Calculated properties

Crystal; Space group; Case; Theory; Remark; Result; expt.
N2 O1 Ti2; No. 36; -; GGA-PBE; -; "Voigt–Reuss–Hill shear modulus 29.41 GPa; modulus of elasticity (Hill average) 80.46 GPa; Poisson's ratio from the Hill-averaged bulk and shear moduli 0.368; longitudinal sound velocity v_l (polycrystalline) 7.111 km s⁻¹; aggregate shear-wave velocity V_S 3.253 km s⁻¹"; -
Ge1 O4 Zr1; No. 115; -; HSE03; -; calculated E_gap 2.14 eV; -
Bi2 S3 Sb2 Te3; No. 8; (010) plane strained biaxially by +2%, remaining dimensions unchanged; DFT-LDA; -; electron effective mass 0.17 m₀; -
B1 N2 Sc1; No. 160; -; r²SCAN+SOC; doubtful; hole conductivity effective mass (directional harmonic mean) 0.723 m₀; -
Ga4 N3 P1; No. 215; -; MACE-MPA-0 (machine-learned potential); -; volume 13.8 Å³ per atom; -
C2 Si1 Ti1; No. 156; -; GGA-PBE; -; lowest ω_opt(Γ) (< 0 if imaginary) 89.80 cm-1; -
C; No. 148; -; PET-OMat-S (machine-learned potential); -; B_0 352 GPa; C (cubic, Fd-3m): bulk modulus 442 GPa (298 K)
Ag1 As2 Ni1 Sr1; No. 119; biaxial ε_∥ = +1%, (001) plane; GGA-PBEsol; -; "lattice parameter along the a axis 4.297 Å; unit cell dimension c 10.44 Å; volumetric mass density 6.957 g/cm^3; nearest-neighbor distance averaged over all atoms 2.679 Å; shortest Sr–neighbor distance in the first coordination shell 3.300 Å; longest Sr bond length in the first coordination shell 3.381 Å"; -
HfNb4C2N3; R3m; at 4 GPa; GGA-PBEsol; -; "lattice parameter along the a axis 3.119 Å; unit cell dimension c 38.35 Å; volumetric mass density 9.498 g/cm^3; nearest-neighbor distance averaged over all atoms 2.191 Å; shortest N–neighbor distance in the first coordination shell 2.173 Å; longest N bond length in the first coordination shell 2.247 Å"; -
Fe1 Pd1; No. 166; -; GGA-PBE; -; volume 13.9 Å³ per atom; -
Zn4Co6O13; Fmm2; -; PBE+U; -; "lattice parameter along the a axis 12.04 Å; b-axis lattice constant 12.05 Å; unit cell dimension c 8.529 Å"; -
Ba2 Bi1 O6 Ta1; No. 38; -; DFT-LDA; doubtful; electron effective mass 1.52 m₀; -
Hf1 Ti3; No. 194; -; GGA-PBEsol; -; volume 18.0 Å³ per atom; -
Cd7ZnSe8; P3m1; -; PBE+D3(BJ); -; electron effective mass 0.07 m₀; -
Ag2 Pd1 Sn1; No. 156; -; WC; -; average electron speed at the Fermi level 6.944 10⁵ m/s; -
Ag2 Co1 F5; No. 15; -; PBE+U; -; E_f -1.75 eV atom⁻¹; -
8H-SiC; -; +1.5% axial strain along [11-20] at fixed cross-section; GFN1-xTB (tight binding); -; electron effective mass 0.55 m₀; unstrained SiC (phase not stated): electron mass 0.6 m_e
Al2 As3 Ga2 Sb1; No. 6; -; rSCAN; doubtful: it includes the strain energy of another functional's geometry; E_f -0.46 eV atom⁻¹; -
Mg1 Na2 Sn1; No. 194; under uniaxial strain of -1% in the [0001] direction; GGA-PBEsol; -; lowest ω_opt(Γ) (< 0 if imaginary) 47.99 cm-1; -
Mg2 S1 Se1; No. 156; -; HSE06@PBE; -; calculated minimum direct band gap 3.678 eV; -
Cd1 S1 Se1 Zn1; No. 6; under uniaxial strain of -2% in the [010] direction; GGA-PBE; -; "hole conductivity effective mass (directional harmonic mean) 0.246 m₀; E_strained − E_unstrained 2.080 meV per atom; uniaxial stress σ (positive in tension) -1.251 GPa"; -
CdHgTe2; P-4m2; -1% biaxial strain in the (100) plane; GGA-PBEsol; without LO-TO splitting; highest phonon wavenumber at q = 0 (without LO–TO splitting) 151 cm-1; -
F4 Mg1 Mn1; No. 65; under uniaxial strain of +2% in the [010] direction; BLYP+U; -; maximum spin magnetic moment on a single atom 4.693 μB; -
alpha-Cr2O3; -; -; GGA-PBEsol; -; volume 9.3 Å³ per atom; volume 9.65 Å³/atom (diffraction)
Mn1 N2 Sn1; No. 156; (0001) plane strained biaxially by +1.5%, remaining dimensions unchanged; rev-vdW-DF2; -; magnetic moment per atom 0.62 μB/atom; -
In2 Lu1 O6 Y1; No. 44; -; r²SCAN; -; electron effective mass 0.38 m₀; -
AlB2-type YB2; P6/mmm; -; MACE-MPA-0 (machine-learned potential); without LO-TO splitting; highest phonon wavenumber at q = 0 (without LO–TO splitting) 597 cm-1; -
Ge1 Ni3 Pd3 Si2; No. 174; biaxial ε_∥ = -1%, (0001) plane; GGA-PBEsol; -; volume 12.6 Å³ per atom; -
F1 N1 Sn1; No. 216; -; HSE; -; calculated E_gap 1.29 eV; -
Bi1 Na1 S2; No. 166; biaxial ε_∥ = +0.8%, (0001) plane; GGA-PBEsol; -; "lattice parameter along the a axis 4.045 Å; unit cell dimension c 20.02 Å; volumetric mass density 5.198 g/cm^3; nearest-neighbor distance averaged over all atoms 2.849 Å; shortest S–neighbor distance in the first coordination shell 2.826 Å; longest S bond length in the first coordination shell 2.916 Å"; -
SnGeSi4; P3m1; -; r²SCAN; -; volume 22.8 Å³ per atom; -
Mn1 Zn4; No. 229; under uniaxial strain of +2% in the [001] direction; GGA-PBEsol; not the ground state; "volumetric mass density 5.838 g/cm^3; nearest-neighbor distance averaged over all atoms 2.445 Å; shortest Zn–neighbor distance in the first coordination shell 2.445 Å; longest Zn bond length in the first coordination shell 2.445 Å; strain averaged over the two transverse directions -0.968 %"; -